Computed values

Compound & Symmetry & System & experimental value & Theory & Remark & Calculated band gap Eg [eV] \\
\hline
AgCuAl4 & P4/mcc & on the lattice of IrCuAl4 & - & HSE & - & 0.00 \\
B3P2Sb & Imm2 & +1.2% [100] uniaxial strain & - & HSE & - & 1.22 \\
MgGa2Se3Te & P1 & +1.5% uniaxial strain along [010], other dimensions held & - & TASK & - & 3.07 \\
RbCaH2F & P4/mmm & - & - & r²SCAN-L & - & 3.44 \\
Ta2C & R-3m & - & Ta2C (hexagonal L'3 type, P63/mmc): band gap 0 eV (a metal, no gap) & HSEsol & - & 0.00 \\
ordered LaAlTe0.5Se1.5 & Pm & - & - & HSE & - & 0.60 \\
GaAlNAs & P3m1 & pressurized to 9 GPa & - & TM & - & 0.00 \\
Cs2NaGaCl6 & Fm-3m & - & - & r²SCAN & - & 3.41 \\
Nb4W3Mo2 & P-3m1 & - & - & HISS & - & 0.00 \\
ScAuAg & P4/mmm & - & - & HSE & - & 0.00 \\
Pb3SrNb2O9 & P-3m1 & lattice parameters set to Ba3SrNb2O9 values & - & HSE & - & 3.81 \\
ordered AlAs0.5Sb0.5 & P3m1 & biaxial ε∥ = -2.4%, (10-10) plane & - & WC & doubtful: the gap is so narrow that the bands may be crossed or inverted & 0.10 \\
Ta3Mo2Co & P4/mmm & - & - & HSE & - & 0.00 \\
BeCdGe2As4 & I-42m & on the lattice of BeZnGe2As4 & - & PBEsol+D3(BJ) & - & 0.00 \\
Ca2PbBr6 & C2/m & biaxial ε∥ = +1.2%, (001) plane & - & HSE06+D3(BJ) & - & 4.20 \\
SrFe2O6 & P-31m & - & - & PBEsol0 & not the ground state & 3.06 \\
MgMo2Au3 & P4/mmm & on the lattice of MgMo2Rh3 & - & HSE & - & 0.00 \\
ScTaAg & P4/nmm & - & - & SCAN & - & 0.00 \\
LN-type ZnTiO3 & - & - & ZnTiO3 (R-3): band gap 3.1 eV & HSE & - & 4.64 \\
Au2In2Sb & P-3m1 & - & - & LDA & - & 0.00 \\
ZrO2 & P42/nmc & - & band gap 5.8 eV (tetragonal) & DD-RSH-CAM+SOC & - & 6.80 \\
Ga3AlN4 & P-43m & +0.8% biaxial strain in the (001) plane & Ga3AlN4 (alloy, P63mc): band gap 3.95 eV (film, 106 nm, 300 K, spectroscopic ellipsometry) & WC & - & 2.33 \\
B4PBiSb2 & R3m & - & - & r²SCAN0 & - & 1.59 \\
BaTiMnBi2O & Pmmm & - & - & HSE & doubtful & 0.00 \\
Bi2Te5 & C2/m & - & - & HSEsol+SOC & - & 0.00 \\
PbSiS2Se2 & C2 & - & - & GGA-PBEsol & - & 0.23 \\
AlB2P2Sb & P3m1 & - & - & HSE & - & 1.04 \\
Ga5AlAs6 & P31m & - & - & HSE & - & 1.46 \\
zircon-type LuVO4 & I41/amd & +2.4% uniaxial strain along [001], other dimensions held & unstrained LuVO4 (I41/amd): band gap 3.8 eV (single crystal) & HSE & - & 4.39 \\
CsMgAgTe2 & I-4m2 & - & - & GGA-PBEsol & - & 1.64 \\
PdTeO3 & P21/m & +0.5% biaxial strain in the (001) plane & - & LDA & - & 0.47 \\
Na2La4Ta2S11O & P1 & at 6 GPa & - & r²SCAN+D3(BJ) & - & 1.53 \\